DFT results

| compound | space group | system | theory | remark | result | expt. |
|---|---|---|---|---|---|---|
| MgScGaO$_4$ | Imma | Va$_{Mg}^{0}$, 28 atoms/cell | DFT (r2SCAN) | - | net spin moment of the cell 2.001 μB; largest spin moment on one atom 0.431 μB | - |
| SnO$_2$ | P4$_2$/nmc | Sn$_{i}^{0}$, Sn-rich limit, 24-atom supercell | DFT (r2SCAN) | - | formation energy 10.12 eV | - |
| La$_4$Al$_3$GaO$_{12}$ | R$\bar{3}$ | - | MACE-MPA-0 (machine-learned potential) | - | transverse speed of sound in a polycrystal 3.859 km/s; elastic Debye temperature 568.4 K | - |
| In$_4$P$_3$Sb | P$\bar{4}$3m | Va$_{In}^{0}$, 32-atom cell, μ$_i$ = μ$_i$(pure element) | DFT-LDA | doubtful: it includes the strain energy of another functional's geometry | formation energy 3.06 eV | - |
| alpha-Bi2Pd | C2/m | (001) surface, 22.4 Å film | DFT (PBE) | - | calculated band gap 0.00 eV | bulk Bi2Pd (α, C2/m): band gap 0 eV (a metal, no gap) |
| Fe | Fm$\bar{3}$m | - | DFT (r2SCAN) | doubtful | volume 10.1 Å³/atom | Fe (Im-3m): volume 11.84 Å³/atom (diffraction) |
| Ga3AsSb2 | I-4m2 | neutral Sb-on-Ga antisite (next to 4 Sb), 30-atom cell | DFT (PBEsol) | - | mean outward shift of the defect site's first shell of neighbours 0.261 Å; largest shift of a host atom 0.262 Å | - |
| Zn2TeS | P-4m2 | - | DFT (r2SCAN) | - | volume 23.7 Å³/atom | - |
| Au2Ag | P-3m1 | (11-20) surface, 7.2 Å film | DFT (PBE) | doubtful | density of states within about 0.2 eV of the Fermi level 0.232 states/eV per atom | - |
| Pd$_6$GeSi$_2$ | P3 | Ge$_{Si}^{0}$ (site 2 of 2), 27-atom cell, μ$_i$ = μ$_i$(pure element) | AM05 | doubtful: it includes the strain energy of another functional's geometry | formation energy 0.64 eV | - |
| Al$_3$N$_2$As | Imm2 | - | r²SCAN+SOC | - | density of states within about 0.2 eV of the Fermi level 0.140 states/eV per atom | - |
| W$_2$MoN$_3$ | P$\bar{6}$m2 | Sb$_{W}$, on 1 of 8 sublattice sites | DFT (r2SCAN) | - | density of states within about 0.4 eV of the Fermi level 0.290 states/eV per atom | - |